Crystal	Symmetry	Case	Functional	Remark	Result	expt.
tetragonal Nb3Mo3N4	P4mm, #99	C(N) defect (site 1 of 4), 12.5% C doping	DFT-PBEsol	-	DOS near EF (about ±0.4 eV) 0.379 states/eV per atom	-
B20 MnSi (001) surface	-	4.5 Å thick film	DFT-PBE	-	DOS near EF (about ±0.2 eV) 0.634 states/eV per atom; near-EF spin polarization -20.90 %; largest atomic spin magnetic moment 2.781 μB	-
wurtzite AlP (11-20) surface	-	5.8 Å thick film	HSE06@PBE	-	ionization energy 6.25 eV	-
rhombohedral Y3AlN4 (11-20) surface	R-3m, #166	6.7 Å thick film	DFT-r2SCAN	-	calculated Eg 1.34 eV	-
trigonal YAgGe	P31m, #157	Ga(Ge) defect (next to 3 Ag and 6 Y), 1 of 9 replaced	DFT-r2SCAN	doubtful: it includes the strain energy of another functional's geometry	substitution energy E_sub 0.65 eV	-
orthorhombic BiSeBr	Pnma, #62	-	DFT-PBEsol	-	cell volume per atom 29.5 Å³ per atom	-
Ti3V2Si3	P63/mcm	-	MS2	-	DOS near EF (about ±0.4 eV) 0.607 states/eV per atom	-
tetragonal SnSiO4	P-421m, #113	Sn(Si)^{×} defect, supercell size: 24 atoms	HSE06@PBE	-	calculated largest energy gap near the Fermi level 3.838 eV; calculated electronic gap between occupied and empty levels 3.838 eV	-
monoclinic W3S4Se2	Cm, #8	2D sheet, 2-layer stack	PET-MAD-S 1.6+D3(BJ) (machine-learned potential)	-	cleavage energy 0.51 J/m²	-
monoclinic Mg5Al3	C2, #5	-	revPBE+D3(BJ)+SOC	-	DOS near EF (about ±0.4 eV) 0.426 states/eV per atom	-
Ta2NbN3	R32	neutral Ta vacancy, 24-atom cell, from the pure elements	DFT-r2SCAN	-	ΔEf 3.73 eV	-
monoclinic ZrTa5C6 (100) surface	C2/m, #12	14.4 Å thick film	DFT-PBE	-	work function Φ 4.08 eV	-
orthorhombic PbSi2Ge3 (010) surface	Imm2, #44	12.2 Å thick film	MACE-MPA-0 (machine-learned potential)	-	surface energy γ 0.82 J/m²	-
monoclinic HfZrNiP (010) surface	P21/m, #11	7.2 Å thick film	DFT-PBEsol	-	DOS near EF (about ±0.2 eV) 0.857 states/eV per atom	-
Lu	P63/mmc	(0001) surface, 8.2 Å film	DFT-PBE	-	DOS near EF (about ±0.2 eV) 2.336 states/eV per atom	-
cubic CsScCl3	Pm-3m, #221	-	PET-MAD-S 1.6 (machine-learned potential)	-	cell volume per atom 27.0 Å³ per atom	CsScCl3 (P63/mmc): volume = 28.28 Å³/atom (diffraction)
antifluorite Mg2Ge (111) surface	-	14.7 Å thick film	DFT-PBEsol	-	ionization energy 3.29 eV	-
wolframite-type NiWO4	-	-	PBEsol+U	not the ground state	magnetic moment per atom 0.33 μB per atom	-
tetragonal Au4Al5Zn3	P-42m, #111	O(i)^{×} defect, 24-atom cell, μi = μi(pure element)	DFT-PBE	-	ΔEf -2.06 eV	-
cubic Li4Ga4Si3Ge	P-43m, #215	-	DFT-PBEsol	-	ΔEf -0.18 eV atom⁻¹	-
rhombohedral MgSnBi2	R3m, #160	Mg(Sn)^{×} defect, 28-atom cell, μi = μi(pure element)	PBE+D3(BJ)	doubtful: it includes the strain energy of another functional's geometry	ΔEf 0.32 eV	-
trigonal Pb3S2Se (11-20) surface	P-3m1, #164	6.3 Å thick film	PET-MAD-S 1.6 (machine-learned potential)	-	surface energy γ 0.62 J/m²	-
zinc-blende ZnS (110) surface	-	7.6 Å thick film	HSE06+D3(BJ)	-	electron affinity (EA) 3.05 eV	electron affinity = 3.8 eV ((110) face, photoemission ionisation energy minus band gap)
monoclinic Ti3CoNi4Si4	Pm, #6	V(Ni)^{×} defect (site 3 of 4), 24-atom cell, μi = μi(pure element)	MACE-MPA-0 (machine-learned potential)	-	ΔEf 1.66 eV	-
CoPt	-	film with its surfaces parallel to the (110) planes, thickness ~11 Å, Al replacing the outermost Pt atoms	DFT-PBE	-	DOS near EF (about ±0.2 eV) 1.475 states/eV per atom; largest atomic spin magnetic moment 1.820 μB	-
Li16Nb2N8O	R-3	neutral N interstitial, 27-atom cell	DFT (LDA)	-	total spin magnetic moment of the cell 1 μB; largest atomic spin magnetic moment 0.382 μB	-
HfZrSe2Te2	-	2D sheet	DFT-r2SCAN	-	electron affinity (EA) 4.99 eV	-
C15b Laves phase MgCu4Sn	-	V(Sn)^{×} defect, supercell size: 24 atoms	WC	-	DOS near EF (about ±0.4 eV) 0.316 states/eV per atom	-
6R-PbI2	R-3m	sheet, 1 layer	HSE06@PBE	-	ionization energy 6.79 eV	-
TaMoS2Se2	P-6m2	Re substituting for Ta, 1 in 4	PBE+D3(BJ)	-	substitution energy E_sub 0.79 eV	-
LiAlH4	P-43m	(110) surface, 14.2 Å film	DFT-PBEsol	-	surface energy γ 0.23 J/m²	-
monoclinic AlGaAs2	Cm, #8	-	DFT-r2SCAN	-	crystal density 4.487 g cm⁻³; average nearest-neighbor distance 2.454 Å; a-axis lattice constant 20.83 Å; lattice parameter b 4.015 Å; lattice constant c 6.943 Å; interaxial angle β in the conventional cell 109.4 degrees	-